Simulation summary

crystal	symmetry	system	method	result	lab value
W2MoO9	Cmmm	-	GGA-PBE	lattice constant a 7.445 Å; lattice constant b 12.87 Å; lattice constant c 3.823 Å; density 5.509 g/cm³; mean distance to the nearest neighbour 1.912 Å; shortest distance from W to its first shell of neighbours 1.911 Å	-
TiSiC2	P3m1	under biaxial strain of +1% in the (0001) plane	GGA-PBE	lattice constant a 3.281 Å; lattice constant c 5.098 Å; density 3.492 g/cm³; mean distance to the nearest neighbour 1.929 Å; shortest distance from C to its first shell of neighbours 1.887 Å; longest distance from C to its first shell of neighbours 2.125 Å	-
Pd4GeSi	P-6	under biaxial strain of -1.5% in the (0001) plane	r²SCAN	lattice constant a 6.488 Å; lattice constant c 7.162 Å; density 10.04 g/cm³; mean distance to the nearest neighbour 2.476 Å; shortest distance from Ge to its first shell of neighbours 2.429 Å; longest distance from Ge to its first shell of neighbours 2.754 Å	-
LaRu3Si2	P6/mmm	under biaxial strain of +1.5% in the (0001) plane	GGA-PBEsol	lattice constant a 5.693 Å; density 8.391 g/cm³; mean distance to the nearest neighbour 2.552 Å; shortest distance from Ru to its first shell of neighbours 2.405 Å; longest distance from Ru to its first shell of neighbours 2.405 Å	unstrained LaRu3Si2 (P6/mmm): a = 5.676, c = 3.558 Å (powder XRD at room temperature)
cadmium sulphide	P6_3mc	P63mc symmetry prior to optimization	r²SCAN	lattice constant a 4.164 Å; lattice constant c 13.57 Å; density 4.711 g/cm³; mean distance to the nearest neighbour 2.547 Å; shortest distance from Cd to another atom 2.546 Å	CdS (wurtzite, P63mc): density 4.84 g/cm³
WVSn2S8	C2/m	ε_[010] = -0.75%, uniaxial	GGA-PBEsol	lattice constant a 12.30 Å; lattice constant b 7.532 Å; lattice constant c 6.552 Å; density 4.667 g/cm³; mean distance to the nearest neighbour 2.397 Å; shortest distance from Sn to its first shell of neighbours 2.601 Å	-
GeSiO4	Cmmm	ε_[100] = -2.4%, uniaxial	GGA-PBE	lattice constant a 5.979 Å; lattice constant b 6.184 Å; lattice constant c 2.826 Å; density 5.234 g/cm³; mean distance to the nearest neighbour 1.804 Å; shortest distance from O to its first shell of neighbours 1.772 Å	-
In5AlP6	Cm	-1% uniaxial strain along [001]	GGA-PBEsol	lattice constant a 17.96 Å; lattice constant b 4.110 Å; lattice constant c 8.138 Å; density 4.468 g/cm³; mean distance to the nearest neighbour 2.477 Å; shortest distance from P to its first shell of neighbours 2.373 Å	-
ScZnAlO4	R3m	under biaxial strain of -3% in the (0001) plane	GGA-PBEsol	lattice constant a 3.118 Å; lattice constant c 25.87 Å; density 4.606 g/cm³; mean distance to the nearest neighbour 1.910 Å; shortest distance from Al to its first shell of neighbours 1.800 Å; longest distance from Al to its first shell of neighbours 1.911 Å	-
Au5Cu3Sn8	C2/m	under biaxial strain of +0.75% in the (001) plane	r²SCAN	lattice constant a 13.11 Å; lattice constant b 4.325 Å; lattice constant c 12.95 Å; density 10.30 g/cm³; mean distance to the nearest neighbour 2.701 Å; shortest distance from Cu to its first shell of neighbours 2.620 Å	-
2H-SiGe	-	-	GGA-PBE	lattice constant a 3.941 Å; lattice constant c 6.509 Å; density 3.821 g/cm³; mean distance to the nearest neighbour 2.418 Å	-
siegenite (CoNi2S4)	-	at 4 gigapascals	GGA-PBEsol	lattice constant a 9.160 Å; density 5.264 g/cm³; mean distance to the nearest neighbour 2.125 Å; shortest distance from Co to its first shell of neighbours 2.080 Å; longest distance from Co to its first shell of neighbours 2.080 Å; change in volume -2.590 %	CoNi2S4 (spinel, Fd-3m) at ambient pressure: a = 9.418 Å
Li2MnN2O8	P4bm	-	PBE+U	lattice constant a 7.944 Å; lattice constant c 4.640 Å	-
ZnSnPAs	I212121	+1% biaxial strain in the (001) plane	GGA-PBE	lattice constant a 5.858 Å; lattice constant b 5.888 Å; lattice constant c 11.59 Å; density 4.820 g/cm³; mean distance to the nearest neighbour 2.479 Å; shortest distance from As to its first shell of neighbours 2.503 Å	-
LuY2Ni3Sb3	P3m1	ε_[11-20] = -1%, uniaxial	GGA-PBE	lattice constant a 4.473 Å; lattice constant c 11.00 Å; density 7.840 g/cm³; mean distance to the nearest neighbour 2.713 Å; shortest distance from Sb to its first shell of neighbours 2.685 Å; longest distance from Sb to its first shell of neighbours 2.791 Å	-
Sc2InGaS6	Cm	under biaxial strain of -1% in the (001) plane	GGA-PBEsol	lattice constant a 12.95 Å; lattice constant b 3.708 Å; lattice constant c 9.096 Å; density 3.719 g/cm³; mean distance to the nearest neighbour 2.392 Å; shortest distance from In to its first shell of neighbours 2.424 Å	-
GaAl2P2As	Cm	under biaxial strain of +2% in the (001) plane	GGA-PBE	lattice constant a 20.87 Å; lattice constant b 4.017 Å; lattice constant c 6.419 Å; density 3.216 g/cm³; mean distance to the nearest neighbour 2.420 Å; shortest distance from Ga to its first shell of neighbours 2.399 Å	-
Ge2Ga2O5	P-3m1	at 1 gigapascals	rev-vdW-DF2	lattice constant a 3.097 Å; lattice constant c 12.70 Å; density 5.741 g/cm³; mean distance to the nearest neighbour 2.128 Å; shortest distance from O to its first shell of neighbours 1.918 Å; longest distance from O to its first shell of neighbours 2.338 Å	-
K2WAgBr6	Fm-3m	at 1 GPa	GGA-PBEsol	lattice constant a 10.47 Å; density 4.909 g/cm³; mean distance to the nearest neighbour 2.782 Å; shortest distance from K to its first shell of neighbours 3.704 Å; longest distance from K to its first shell of neighbours 3.704 Å; change in volume -2.743 %	-
ScCo4Si	P-6m2	under biaxial strain of +2.4% in the (0001) plane	GGA-PBE	lattice constant a 5.005 Å; lattice constant c 3.710 Å; density 6.369 g/cm³; mean distance to the nearest neighbour 2.441 Å; shortest distance from Co to its first shell of neighbours 2.351 Å; longest distance from Co to its first shell of neighbours 2.503 Å	-
HfTaNb2Si4	Pmmm	at 10 GPa	GGA-PBE	lattice constant a 3.572 Å; lattice constant b 4.578 Å; lattice constant c 7.508 Å; density 8.895 g/cm³; mean distance to the nearest neighbour 2.582 Å; shortest distance from Si to its first shell of neighbours 2.567 Å	-
Ni3AgCu2Bi2	Pmm2	-1.6% uniaxial strain along [010]	GGA-PBE	lattice constant a 4.247 Å; lattice constant b 5.861 Å; lattice constant c 5.226 Å; density 10.58 g/cm³; mean distance to the nearest neighbour 2.624 Å; shortest distance from Cu to its first shell of neighbours 2.515 Å	-
L11 PtPd	-	under biaxial strain of -2% in the (0001) plane	GGA-PBEsol	lattice constant a 2.692 Å; lattice constant c 13.82 Å; density 17.31 g/cm³; mean distance to the nearest neighbour 2.692 Å; shortest distance from Pt to its first shell of neighbours 2.692 Å; longest distance from Pt to its first shell of neighbours 2.779 Å	-
zinc-blende cadmium telluride	-	-	GGA-PBEsol	lattice constant a 6.470 Å; density 5.886 g/cm³; mean distance to the nearest neighbour 2.802 Å; shortest distance from Te to its first shell of neighbours 2.802 Å; longest distance from Te to its first shell of neighbours 2.802 Å	a = 6.482 Å (zinc blende), density 5.86 g/cm³ (cubic)
Cu3Mn2Sb4	P6_3/mmc	-	GGA-PBE	lattice constant a 8.523 Å; lattice constant c 5.287 Å	-
L11 PtCu	R-3m	-	GGA-PBE	lattice constant a 2.736 Å; lattice constant c 13.00 Å; density 15.29 g/cm³; mean distance to the nearest neighbour 2.681 Å; shortest distance from Cu to its first shell of neighbours 2.681 Å; longest distance from Cu to its first shell of neighbours 2.736 Å	a = 2.7, c = 12.9 Å (L1_1 (rhombohedral, ordered)); PtCu (rhombohedral mineral, R-3m): density 15.63 g/cm³ (calculated from X-ray cell)
tantala	Cmmm	ε_[001] = -1.6%, uniaxial	GGA-PBE	lattice constant a 3.879 Å; lattice constant b 13.15 Å; lattice constant c 3.829 Å; density 7.513 g/cm³; mean distance to the nearest neighbour 1.941 Å; shortest distance from O to its first shell of neighbours 1.915 Å	unstrained Ta2O5 (phase not stated): density 8.24 g/cm³
Hf3TiN4	Cmmm	under biaxial strain of +2% in the (100) plane	r²SCAN	lattice constant a 6.213 Å; lattice constant b 9.094 Å; lattice constant c 3.222 Å; density 11.66 g/cm³; mean distance to the nearest neighbour 2.236 Å; shortest distance from Hf to its first shell of neighbours 2.238 Å	-
CuAu-ordered Ga2AsSb	-	ε_[001] = -1%, uniaxial	GGA-PBE	lattice constant a 4.249 Å; lattice constant c 5.927 Å; density 5.216 g/cm³; mean distance to the nearest neighbour 2.563 Å; shortest distance from Sb to its first shell of neighbours 2.649 Å; longest distance from Sb to its first shell of neighbours 2.649 Å	-
LiCoF4	P2_1/c	FM ordering	GGA-PBE	lattice constant a 5.505 Å; lattice constant b 4.776 Å; lattice constant c 5.617 Å; density 3.503 g/cm³; mean distance to the nearest neighbour 1.924 Å; β of the conventional cell 114.4 °	LiCoF4 (P21/c): a = 5.435, b = 4.653, c = 5.539 Å (170 K, neutron powder diffraction, on the paper's own axes)
B2 CuZr	-	under biaxial strain of +1.5% in the (111) plane	GGA-PBE	lattice constant a 3.289 Å; density 7.228 g/cm³; mean distance to the nearest neighbour 2.794 Å; shortest distance from Zr to its first shell of neighbours 2.794 Å; longest distance from Zr to its first shell of neighbours 2.866 Å; strain normal to the (111) plane -1.341 %	unstrained CuZr (amorphous): density 7.404 g/cm³; unstrained CuZr (Pm-3m): a = 3.256 Å (reference value quoted for comparison with XRD)
BiWVO6	C2/m	-	PBE+U	lattice constant a 16.25 Å; lattice constant b 3.748 Å; lattice constant c 8.162 Å; β of the conventional cell 96.60 °	-